DFT results

crystal & space group & theory & volume [Å³ per atom] & experiment \\
\hline
Ba$_{2}$As & #139 & HSE06 hybrid DFT & 38.2 & volume = 38.07 Å³/atom (diffraction) \\